[r2SCAN] (311)-oriented GaOsSc₂ surface (Fm-3m, no. 225): electron work function = 3.6 eV
[QSGW] MgCs₂Se₂ (Ibam, no. 72): calculated Eg = 5.1 eV
[DD-r2SCANH] Al5Si4C4N5 (P3m1): calculated Eg = 1.6 eV
[HSE06] PbSiC₂ (Pna2₁, no. 33): calculated minimum vertical gap between the valence and conduction bands = 2.40 eV
[r2SCAN+U] Fe₅MgO₉ (P-1, no. 2): bulk elastic modulus = 194 GPa
[r2SCAN] GaRh₃MnSi (P3m1, no. 156): E_f = -0.7 eV atom⁻¹
[r2SCAN] ZnC₂O₄ (P2₁/c, no. 14): bulk elastic modulus = 55 GPa
[r2SCAN] SnAl₂O₅ (Cmcm, no. 63): shear modulus of elasticity = 86 GPa, Young's modulus E = 223 GPa
[r2SCAN] MoNa₄O₅ (P-1, no. 2): V/N = 12 A^3/atom; vs lab value: volume = 12.72 Å³/atom (diffraction)
[r2SCAN+rVV10] HgZnGa3As3Se2 (R3m): bulk elastic modulus = 68 GPa
[HSE06] Mg₄SbTe₂Br (I-42m, no. 121): calculated minimum vertical gap between the valence and conduction bands = 2.47 eV, calculated band gap in the presence of spin-orbit coupling = 2.27 eV
[r2SCAN+rVV10] Sr₄LiNaRb₂I₁₂ (C2/m, no. 12): shear modulus of elasticity = 5 GPa, Young's modulus E = 13 GPa